Calculated properties

## hexagonal CaRu6SiP3 (space group P-6m2)
r2SCAN results
volume: 14 Å³ per atom

## α-Na2MoO4
r²SCAN+U results
volume: 13 Å³ per atom
measured: volume = 13.50 Å³/atom (298 K, diffraction)

## monoclinic OsPS (space group P2_1/c)
r2SCAN results
volume: 15 Å³ per atom

## triclinic CaCeBi2O6 (space group P-1)
r2SCAN results
volume: 17 Å³ per atom

## Cs3Li2Y5O10 (space group P3m1)
r2SCAN results
volume: 16 Å³ per atom

## cubic CaScPd2 (space group Fm-3m)
r²SCAN+rVV10 results
volume: 19 Å³ per atom

## Nd2O2(CO3) (space group Cmcm)
r2SCAN results
volume: 14 Å³ per atom

## TlCdHfF7 (space group Cmcm)
r2SCAN results
volume: 16 Å³ per atom

## orthorhombic SrAlH4Cl (space group Pmmn)
PBE results
volume: 15 Å³ per atom

## PbSiTeO6 (space group P312)
r²SCAN+rVV10 results
volume: 13 Å³ per atom

## Rh3Ga2Ge5 (space group I4/mmm)
r2SCAN results
volume: 16 Å³ per atom

## CdI2-type PtO2
rev-vdW-DF2 results
volume: 12 Å³ per atom

## BaBe3O4H (space group Pmn21)
r2SCAN results
volume: 10 Å³ per atom

## orthorhombic RuPtP (space group Pnma)
r2SCAN results
volume: 15 Å³ per atom

## MgSb2O6 (space group P42/mnm)
r²SCAN+rVV10 results
volume: 11 Å³ per atom
measured: volume = 10.97 Å³/atom (diffraction)

## trigonal Bi(IO3)2Cl (space group P-3)
vdW-DF3-opt2 results
volume: 19 Å³ per atom

## cubic IrSbTe (space group P2_13)
r2SCAN results
volume: 22 Å³ per atom

## tetragonal CaRhSi3 (space group I4mm)
r2SCAN results
volume: 17 Å³ per atom

## tetragonal EuCo2P2 (space group I4/mmm)
PBE results
volume: 15 Å³ per atom

## triclinic Ta12Ge16Si8H (space group P1), NM calculation
r2SCAN results
volume: 15 Å³ per atom

## YAlS3 (space group Pnma)
r²SCAN+rVV10 results
volume: 19 Å³ per atom

## K2ThO3 (space group C2/m)
r2SCAN results
volume: 19 Å³ per atom

## orthorhombic LiMgVO4 (space group Cmcm)
r²SCAN+rVV10 results
volume: 11 Å³ per atom
measured: volume = 10.80 Å³/atom (293 K, diffraction)

## Y2Hf4Mo9Re3 (space group P-3m1)
PBE results
volume: 18 Å³ per atom

## orthorhombic ScCo2SiC (space group Cmcm)
r2SCAN results
volume: 12 Å³ per atom

## rhombohedral KCu4Sn2 (space group R-3m)
r2SCAN results
volume: 21 Å³ per atom

## melilite-type La2Be2GeO7
r2SCAN results
volume: 12 Å³ per atom
measured: volume = 12.26 Å³/atom (diffraction)

## tetragonal HgAl2Te4 (space group I-4)
HSE06+D3 results
volume: 31 Å³ per atom

## orthorhombic RhTaO4 (space group Cmmm)
r2SCAN results
volume: 11 Å³ per atom

## ScBeAlC2 (space group P2/m)
r2SCAN results
volume: 10 Å³ per atom

## MgAlBO4 (space group Pnma)
r2SCAN results
volume: 8 Å³ per atom
measured: volume = 8.66 Å³/atom (diffraction)

## fcc Pb
r2SCAN results
volume: 31 Å³ per atom
measured: volume = 30.33 Å³/atom (diffraction)